1. ordered AlP0.5As0.5 (R3m): PBEsol average high-frequency dielectric constant 8.819
2. ordered CdS0.75Se0.25 (Pm): PBEsol (remark: doubtful) average high-frequency dielectric constant 6.646, orientationally averaged refractive index in the long-wavelength limit 2.578 [measured: CdS0.75Se0.25 (alloy, P63mc): refractive index 2.32 (film, transmission)]
3. rock-salt silver chloride (Fm-3m), started as rocksalt: PBE average high-frequency dielectric constant 4.947, orientationally averaged refractive index in the long-wavelength limit 2.224, refractive index difference ne − no 0.000 [measured: electronic permittivity 4.2 (rocksalt), refractive index 2.071 (cubic, 293 K)]
4. Ba2F3Cl (R3m), on the lattice of Sr2F3Cl: r2SCAN average high-frequency dielectric constant 2.638, orientationally averaged refractive index in the long-wavelength limit 1.624, refractive index difference ne − no 0.006
5. zinc-blende GaP (F-43m): r2SCAN+D3(BJ)-ATM average high-frequency dielectric constant 9.309, orientationally averaged refractive index in the long-wavelength limit 3.051, refractive index difference ne − no 0.000 [measured: electronic permittivity 9 (zincblende, 298 K), refractive index 3.0137 (at 4000 nm, minimum deviation)]
6. HgNa4As2 (R-3m): r2SCAN (remark: doubtful) average high-frequency dielectric constant 5.844, orientationally averaged refractive index in the long-wavelength limit 2.417
7. rock-salt cesium iodide: PBEsol average high-frequency dielectric constant 2.870, orientationally averaged refractive index in the long-wavelength limit 1.694, refractive index difference ne − no 0.000 [measured: CsI (CsCl type, Pm-3m): electronic permittivity 3.03; CsI (Pm-3m): refractive index 1.84 (at 420 nm, Na-activated scintillator)]
8. HfNF (F-43m): PBE average high-frequency dielectric constant 5.890, orientationally averaged refractive index in the long-wavelength limit 2.427, refractive index difference ne − no 0.000
9. PbTiBa2O6 (Fm-3m): PBE (remark: doubtful) average high-frequency dielectric constant 6.345
10. ordered LiCd0.5Zn0.5P (R3m), +2% biaxial strain in the (0001) plane, other dimensions held: PBEsol (remark: doubtful) average high-frequency dielectric constant 11.00, orientationally averaged refractive index in the long-wavelength limit 3.316
11. Tl2SiF6 (Fm-3m): LDA average high-frequency dielectric constant 2.683, orientationally averaged refractive index in the long-wavelength limit 1.638, refractive index difference ne − no 0.000 [measured: refractive index 1.546 (powder, at 589 nm, grain immersion in white light)]
12. titanium orthosilicate (F-43m): PBEsol average high-frequency dielectric constant 2.597, orientationally averaged refractive index in the long-wavelength limit 1.612, refractive index difference ne − no 0.000
13. ordered Sc0.5Al0.5N (P4/mmm), at 9 GPa: PBE (remark: doubtful) average high-frequency dielectric constant 9.631
14. HCdSeCl (P63mc): PBE average high-frequency dielectric constant 4.149, orientationally averaged refractive index in the long-wavelength limit 2.037
15. chalcopyrite magnesium silicon phosphide, +3% biaxial strain in the (001) plane: PBE (remark: doubtful) average high-frequency dielectric constant 8.803, orientationally averaged refractive index in the long-wavelength limit 2.967 [measured: unstrained MgSiP2 (I-42d): electronic permittivity 7.423 (single crystal, in the basal plane, ellipsometry)]
16. InKTe2 (I4/mcm): PBEsol (remark: doubtful) average high-frequency dielectric constant 8.188, orientationally averaged refractive index in the long-wavelength limit 2.861
17. AlInSc4N6 (C2/m), -2% uniaxial strain along [001]: PBE (remark: doubtful) average high-frequency dielectric constant 9.270, orientationally averaged refractive index in the long-wavelength limit 3.045
18. ordered Sn0.75Si0.25O2 (C2/m): PBE (remark: doubtful) average high-frequency dielectric constant 4.490, orientationally averaged refractive index in the long-wavelength limit 2.119
19. rhombohedral BaTiO3 (R3m), -3% biaxial strain in the (0001) plane: PBE average high-frequency dielectric constant 5.838, orientationally averaged refractive index in the long-wavelength limit 2.416, refractive index difference ne − no -0.081 [measured: unstrained BaTiO3 (P4mm): electronic permittivity 5.76 (square of refractive index), size of the birefringence 0.07 (single crystal); unstrained BaTiO3 (phase not stated): refractive index 2.42 (at 632.8 nm, above the Curie temperature)]
20. niningerite (magnesium sulfide): PBEsol average high-frequency dielectric constant 5.537 [measured: electronic permittivity 5.1 (rock salt)]
21. hieratite (potassium hexafluorosilicate), +3% uniaxial strain along [111], other dimensions held: PBEsol average high-frequency dielectric constant 1.893, orientationally averaged refractive index in the long-wavelength limit 1.376, refractive index difference ne − no -0.002 [measured: unstrained K2SiF6 (hieratite, cubic, Fm-3m): refractive index 1.339 (at 589 nm)]
22. C (Fd-3m): PBE+D4 average high-frequency dielectric constant 5.831, orientationally averaged refractive index in the long-wavelength limit 2.415, refractive index difference ne − no 0.000 [measured: electronic permittivity 5.7 (diamond, from n squared), refractive index 2.42 (diamond, at 514.5 nm); C (graphite, P63/mmc): size of the birefringence 0.5 (single crystal)]
23. O1-NiO2 (P-3m1), +1.5% biaxial strain in the (0001) plane: PBE+D3(BJ) (remark: doubtful) average high-frequency dielectric constant 13.99
24. zinc-blende CdS (F-43m), -1.5% biaxial strain in the (111) plane: RPBE+D3 (remark: doubtful) average high-frequency dielectric constant 5.935, orientationally averaged refractive index in the long-wavelength limit 2.436 [measured: unstrained CdS (hawleyite, F-43m): refractive index 2.5 (at 589 nm); unstrained CdS (zincblende, F-43m): electronic permittivity 5.27]
25. portlandite CaH2O2, +4.5% biaxial strain in the (0001) plane: LDA average high-frequency dielectric constant 2.768, orientationally averaged refractive index in the long-wavelength limit 1.664, refractive index difference ne − no -0.099 [measured: unstrained CaH2O2 (P-3m1): refractive index 1.574 (at 589 nm); unstrained CaH2O2 (portlandite, P-3m1): size of the birefringence 0.029 (optically negative)]
26. aluminum nitride (Fm-3m): PBE average high-frequency dielectric constant 5.184 [measured: AlN (P63mc): electronic permittivity 4.6]
27. HfSi5C6 (P3m1): PBEsol (remark: doubtful) average high-frequency dielectric constant 9.513, orientationally averaged refractive index in the long-wavelength limit 3.084
28. zinc-blende boron phosphide: r2SCAN+D3(BJ)-ATM average high-frequency dielectric constant 8.737, orientationally averaged refractive index in the long-wavelength limit 2.956, refractive index difference ne − no 0.000 [measured: electronic permittivity 8.6 (zincblende), refractive index 3.1 (zincblende, visible range)]
29. tetragonal ZrOS (P4/nmm): r2SCAN (remark: doubtful) average high-frequency dielectric constant 9.227, orientationally averaged refractive index in the long-wavelength limit 3.038
30. MgHgZnS3 (P3m1): PBEsol (remark: doubtful) average high-frequency dielectric constant 6.603, orientationally averaged refractive index in the long-wavelength limit 2.570
31. ZnHg2Se3 (C2): r2SCAN+D3(BJ) average high-frequency dielectric constant 7.678, orientationally averaged refractive index in the long-wavelength limit 2.771
32. Sc3InAl2N6 (Cm), +1.5% biaxial strain in the (001) plane: PBEsol (remark: doubtful) average high-frequency dielectric constant 8.630, orientationally averaged refractive index in the long-wavelength limit 2.938